r2SCAN meta-GGA gives neutral Sc_{In} (site 3 of 3) in Sc3In5 [No. 65] (32-atom cell) a density of states within about 0.4 eV of the Fermi level of 0.631 states/eV per atom.
r2SCAN meta-GGA gives Ge_{Sb} in KMgSbCl6 [No. 149] (16.7% Ge) a calculated widest gap near the Fermi level of 2.411 eV and a calculated gap between filled and empty levels of 0.522 eV.
HSE06 hybrid DFT predicts that TlHfS2Cl [P21/m] (remark: doubtful) has an electron effective mass of 0.84 electron masses.
PET-MAD-S 1.6 (machine-learned potential) gives Hf2Zn2Ga [No. 65] a volume of 16.9 Å³ per atom.
vdW-DF-cx predicts that S_{O} (4-fold site) in perovskite YGaO3 [No. 62] (1 in 24) has a calculated widest gap near the Fermi level of 3.318 eV and a calculated gap between filled and empty levels of 3.318 eV.
HSE06 hybrid DFT predicts that In_{Sn} (site 2 of 2) in AgSn2As3 [No. 9] (1 in 12) has a substitution energy of -0.04 eV.
PET-OMat-S (machine-learned potential) gives scheelite-type HoVO4(001) (5.5 Å film) a surface energy of 0.62 J/m².
r2SCAN meta-GGA gives the (010) surface of Cs2WO2F4 [C2/m] (9.2 Å film) a calculated smallest direct gap of 2.584 eV.
DFT (PBEsol) gives ordered Al0.75Ga0.25As [No. 215] a shear modulus (Hill average) of 40.17 GPa, a Young's modulus (Hill average) of 101.5 GPa, an elastic constant C11 of 108.0 GPa, an elastic constant C12 of 53.37 GPa, an elastic constant C44 of 51.99 GPa and a Poisson's ratio (Hill average) of 0.264.
r2SCAN+D3(BJ) gives BaMgAl2Si(010) [No. 44] (9.2 Å film) (remark: doubtful: it includes the strain energy of another functional's geometry) a surface energy of 1.06 J/m².
SevenNet-l3i5 (machine-learned potential) gives Cr4AlGeC2 [P-6m2] (remark: without LO-TO splitting) a highest zone-center phonon of 582 cm⁻¹.
DFT (PBEsol) gives CaZn3Al(100) [No. 107] (6.2 Å film) a work function of 3.77 eV.
HSE06 hybrid DFT gives Tl_{Sn} (site 1 of 3) in Sn5O6 [No. 14] (10% Tl) a calculated widest gap near the Fermi level of 1.216 eV and a calculated gap between filled and empty levels of 0.000 eV.
DFT-LDA predicts that ZnSe [No. 225] has a density of states within about 0.4 eV of the Fermi level of 0.381 states/eV per atom, a shear modulus (Hill average) of 42.36 GPa, a Young's modulus (Hill average) of 109.8 GPa, an elastic constant C11 of 151.9 GPa, an elastic constant C12 of 58.85 GPa and an elastic constant C44 of 39.77 GPa. In the lab, ZnSe (F-43m) shows a shear modulus of 29.1 GPa and a Young's modulus of 67 GPa (polycrystal, standard CVD).
PBE0 predicts that neutral Ga_{Al} (site 2 of 2) in GaAl2N3 [No. 12] (48-atom cell) has a calculated widest gap near the Fermi level of 4.846 eV and a calculated gap between filled and empty levels of 4.846 eV. When GaAl2N3 (alloy, P63mc) is measured, the band gap is 4.87 eV (film, optical transmittance and reflectance).
r2SCAN meta-GGA gives Ca_{Sr} (site 2 of 2) in BaSr2Cu [No. 160] (1 in 14) a density of states within about 0.4 eV of the Fermi level of 0.995 states/eV per atom.
SG4 predicts that ordered Mg0.5Zn0.375Cd0.125S [No. 1] (remark: doubtful: it includes the strain energy of another functional's geometry) has an energy of mixing from MgCdS2 and MgZnS2 in the Cm structure of 2.247 meV/atom.
PET-OMAD-S (machine-learned potential) gives PtPd4Au4 [No. 139] an elastic constant C44 of 63.25 GPa, a highest zone-centre vibration of the computed cell of 181.2 cm⁻¹, a Poisson's ratio (Hill average) of 0.392, a longitudinal speed of sound in a polycrystal of 3.862 km/s, a transverse speed of sound in a polycrystal of 1.629 km/s and an elastic Debye temperature of 219.4 K.
DFT (PBEsol) gives As_{Si} (site 3 of 3) in ordered Ge2.5Si1.5C3 [No. 8] (1 in 9) a substitution energy of 2.01 eV.
r2SCAN meta-GGA gives Ti2TaSb(110) [No. 123] (9.7 Å film) a surface energy of 1.50 J/m².
DFT (PBEsol) predicts that Hf2CrRh(110) [No. 123] (6.8 Å film) has a density of states within about 0.2 eV of the Fermi level of 0.873 states/eV per atom, a spin polarisation near the Fermi level of -35.91 % and a largest spin moment on one atom of 2.536 μB.
DFT (PBEsol) gives neutral N_{As} in Ti3CAsN [No. 164] (48-atom cell) a density of states within about 0.4 eV of the Fermi level of 0.411 states/eV per atom.
r2SCAN meta-GGA gives YFe4P11Se [No. 8] a lattice constant a of 11.03 Å, a lattice constant b of 7.811 Å and a lattice constant c of 7.812 Å.
DFT-LDA predicts that Zr3Co2In3 [No. 157] has a density of states within about 0.4 eV of the Fermi level of 0.632 states/eV per atom.
PET-MAD-S 1.6 (machine-learned potential) predicts that Sb_{Ti} in Hf2TiO6 [No. 136] (1 in 4) has a substitution energy of 5.95 eV.
r2SCAN meta-GGA gives LuTeH(11-20) [No. 187] (7.7 Å film) an ionization energy of 5.18 eV.
DFT (PBEsol) predicts that Cl_{Se} (site 2 of 2) in Ge6S3Se2Te [No. 8] (1 in 6) has a lattice constant a of 12.73 Å, a lattice constant b of 3.879 Å, a lattice constant c of 11.30 Å, a mean distance from the doped site to its 6 nearest neighbours of 2.884 Å and a change in volume per atom of -0.107 %.
DFT (PBEsol) predicts that neutral V_{S} (site 1 of 8) in ordered Cd0.75Hg0.25S [No. 1] (32-atom cell, from the pure elements) has a formation energy of 1.89 eV.
r2SCAN meta-GGA gives Mg4Pt2PdAu(10-10) [No. 166] (5.2 Å film) a density of states within about 0.2 eV of the Fermi level of 0.317 states/eV per atom.
r2SCAN meta-GGA predicts that Hf3Co2Si3 [No. 63] has a density of states within about 0.4 eV of the Fermi level of 0.664 states/eV per atom.
DFT (PBEsol) gives FeCoSn4(100) [No. 97] (9.5 Å film) a magnetic moment of 0.30 μB per atom.
rev-vdW-DF2 predicts that Au2AlGaS4 [I222] has a hole mass (harmonic mean over directions) of 0.273 m_e, a shear modulus (Hill average) of 16.82 GPa, a Young's modulus (Hill average) of 42.42 GPa, a highest zone-centre vibration of the computed cell of 448.6 cm⁻¹, an energy of mixing from AuAlS2 and AuGaS2 in the Ibam structure of 2.147 meV/atom and a Poisson's ratio (Hill average) of 0.261.